First-principles data

According to r²SCAN+D3(BJ), Sn₂S₂SeTe (Pm) has a V/N of 26 A^3/atom.
In the lab, NbS (P63/mmc) shows a volume of 15.42 Å³/atom (diffraction). At the OFR2 level, NiAs-type NbS shows a V/N of 15 A^3/atom.